With PBEsol, we obtain for Ti3Si [Cmcm] a ρ of 4.52 g/cm^3, an E_hull (compound itself excluded from the hull) of 63 meV/atom and a Fermi-level density of states of 1.10 per eV per atom. Calculations on the (100) surface of spinel Sn3N4 [Fd-3m] with r2SCAN+rVV10 yield a molecular adsorption energy of H2 with the functional used of -0.09 eV. With r2SCAN+rVV10, we obtain for 1T-chromium ditelluride a sliding barrier ΔE_slide of 5.00 meV/Å² and an interlayer sliding barrier (at the harder gap if there are two) of 5.00 meV/Å². With r2SCAN+rVV10, we obtain for TaMoTe4 [Pmn21] a formation energy per atom of -0.36 eV atom⁻¹. Calculations on the (203) face of BaMnCuAs2 [P4/nmm] with r²SCAN yield a work function φ of 4.18 eV. With r²SCAN, we obtain for ScPdSn [P-62c] an average volume per atom of 19.4 Å3/atom. Calculations on SiAs4Te7 [P-3m1] with G0W0 from r2SCAN yield a bandgap calculated with G0W0 of 0.34 eV. Calculations on strontium orthostannate [P42/ncm] with HSE06 yield a calculated minimum direct band gap of 4.64 eV, a calculated band gap with SOC of 4.64 eV, a ρ of 5.73 g/cm^3 and an E_hull (compound itself excluded from the hull) of -13 meV/atom. As measured, Sr2SnO4 (Cmce) has an optical gap of 4.6 eV (roughly, at an unstated temperature, by optical absorption).